First-principles data

formula & space group & system & experiment & functional & average volume per atom [Å3/atom] \\
\hline
Y2HfO3 & I4/mmm & - & - & r²SCAN & 13.3 \\
V5Pd & Cmmm & -2.25% uniaxial strain along [001] & - & LDA & 12.7 \\
ZnPb2O2Br2 & C2/m, monoclinic & - & - & r2SCAN+rVV10 & 21.2 \\
SrAgP (strontium silver phosphide) & P63/mmc, hexagonal & - & volume = 23.09 Å³/atom (diffraction) & optB88-vdW & 23.8 \\
Sn3NO4F3 & R3, rhombohedral & - & - & r2SCAN+rVV10 & 16.5 \\
Co-Pt compound Co5Pt & Cmmm, orthorhombic & - & - & r²SCAN & 11.7 \\
Ga2MgSiN4 & I-42m, tetragonal & -1.5% (001) biaxial strain & - & PET-MAD-S 1.6 (machine-learned potential) & 10.8 \\
MoRh2Cu & I4/mmm & - & - & HSE & 13.5 \\
MgB2GeO6 & R-3, rhombohedral & +3% (11-20) biaxial strain & - & GGA-PBEsol & 9.2 \\
ordered SrAl0.5In1.5 & Cm, monoclinic & - & - & GGA-PBEsol & 27.6 \\
V4GaC2P & P-6m2 & - & - & GGA-PBEsol & 11.2 \\
Rh-Pt-Al compound Rh2PtAl & P4/mmm, tetragonal & - & - & HSE & 13.9 \\
Al2Ga3P3N2 & R3m, rhombohedral & - & - & r2SCAN+rVV10 & 16.3 \\
ScBrI2 & Cm, monoclinic & - & - & LDA & 37.1 \\
NaCu3O2 (sodium copper oxide) & P2, monoclinic & - & - & r²SCAN & 14.3 \\
SrCaAl2Si2O8F2 & C2 & - & - & r²SCAN & 11.1 \\
Pd3Ga & Pm-3m & - & - & mBEEF & 14.4 \\
Ti2SiC & P4/mmm, tetragonal & - & - & PET-MAD-S 1.6 (machine-learned potential) & 13.2 \\
CuAgAl10 & C2/m & - & - & optPBE-vdW & 16.4 \\
LaRu2P2 (lanthanum ruthenium phosphide) & Fmmm, orthorhombic & - & - & HSE12s & 17.2 \\
PbSnGe2Si8 & P1, triclinic & - & - & SevenNet-l3i5 (machine-learned potential) & 23.6 \\
anti-ThCr2Si2-type BiLa2O2 & - & - & - & vdW-DF-C09 & 23.0 \\
Li-Ti-Pt-Ga compound LiTiPtGa & F-43m, cubic & - & - & GGA-PBEsol & 13.9 \\
ScInAlN3 (scandium indium aluminum nitride) & P3m1, trigonal & pressurized to 4 GPa & - & GGA-PBEsol & 10.5 \\
ordered WSe1.25Te0.75 & P3m1, trigonal & - & - & r2SCAN+rVV10 & 22.4 \\
PtTiS2Se2 & P-3m1, trigonal & pressurized to 1.5 GPa & - & LDA & 18.0 \\
Sr-Ni-Zn compound SrNiZn2 & R3m, rhombohedral & - & - & GGA-PBEsol & 20.3 \\
Ga4CdSb4Te & R3m, rhombohedral & - & - & GGA-PBEsol & 29.6 \\
Ge2Sn4SiC & Amm2, orthorhombic & uniaxially strained by +0.8% along [100] & - & LDA & 23.8 \\
Na2Se (sodium selenide) & P-3m1, trigonal & - & Na2Se (Fm-3m): volume = 26.31 Å³/atom (diffraction) & rSCAN & 31.0 \\
InGa4AlP6 & P3m1 & - & - & PET-MAD-S 1.6 (machine-learned potential) & 21.2 \\
Cd2MgZn3Te6 (cadmium magnesium zinc telluride) & P1, triclinic & - & - & SevenNet-0 (machine-learned potential) & 32.5 \\